compound, space group, case, theory, remark, result, expt.
fct iron platinum, -, "(110)-oriented surface, 11.4-Å-thick slab", LDA (VWN), doubtful, spin polarization near the Fermi level -55.28 %, -
RhCoAl2, "P4/mmm, No. 123", "(110)-oriented surface, 6.2-Å-thick slab", DFT (PBE), doubtful, spin polarization near the Fermi level -12.73 %, -
NiFe, "P-6m2, No. 187", "(11-20)-oriented surface, 4.9-Å-thick slab", DFT (PBEsol), doubtful, spin polarization near the Fermi level -68.37 %, -
IrCo, "R-3m, No. 166", "(11-20)-oriented surface, 6.5-Å-thick slab", DFT-LDA, -, spin polarization near the Fermi level -8.02 %; maximum site-projected spin moment 1.494 Bohr magnetons, -
Fe2CoPd, "P4/mmm, No. 123", "(110)-oriented surface, 3.8-Å-thick slab", DFT (PBEsol), doubtful, spin polarization near the Fermi level -59.61 %, -
WVS4, "P-6m2, No. 187", "neutral vanadium self-interstitial, calculated in a cell of 24 atoms", rev-vdW-DF2, -, spin polarization near the Fermi level 2.02 %; net spin magnetization integrated over the cell 1.829 Bohr magnetons; maximum site-projected spin moment 1.652 Bohr magnetons, -
B20 manganese monogermanide, -, -, DFT (PBEsol), -, spin polarization near the Fermi level 7.22 %; maximum site-projected spin moment 1.908 Bohr magnetons, "ordered moment = 1.81 μB (B20, for Mn, neutron powder diffraction)"
CoAg, "P-6m2, No. 187", "(11-20)-oriented surface, 5.4-Å-thick slab", DFT (PBE), -, spin polarization near the Fermi level -73.10 %; maximum site-projected spin moment 1.854 Bohr magnetons, -
NiO, Fm-3m, "(110) surface, 4.5 Å film", optB86b-vdW, not the ground state, spin polarization near the Fermi level 0.51 %, -
FeAl, -, "(110) film, about 8 Å thick, with Sn for the outermost Al", DFT (PBE), -, spin polarization near the Fermi level -47.79 %; maximum site-projected spin moment 2.304 Bohr magnetons, -
Mn3Sn, P63/mmc, "(0001) surface, 6.5 Å film", DFT (PBE), -, spin polarization near the Fermi level -41.89 %; maximum site-projected spin moment 3.361 Bohr magnetons, -
Nb2WVO8, "Cmm2, No. 35", "(010)-oriented surface, 6.8-Å-thick slab", DFT (PBEsol), not the ground state, spin polarization near the Fermi level -25.59 %, -
Fe2CoNiB2, "Fmm2, No. 42", "(110)-oriented surface, 7.0-Å-thick slab", DFT-LDA, -, spin polarization near the Fermi level -37.56 %, -
Li3Cu2O4, "C2/m, No. 12", -, DFT (PBE), doubtful, spin polarization near the Fermi level 56.62 %, -
RuIrCo, "P3m1, No. 156", "(11-20)-oriented surface, 3.9-Å-thick slab", DFT-LDA, -, spin polarization near the Fermi level -13.52 %; maximum site-projected spin moment 1.361 Bohr magnetons, -
ReFe3, "P63/mmc, No. 194", "Cr replacing Re (Cr(Re)), substitution level 1/6", DFT (PBE), -, spin polarization near the Fermi level -8.33 %; maximum site-projected spin moment 0.513 Bohr magnetons, -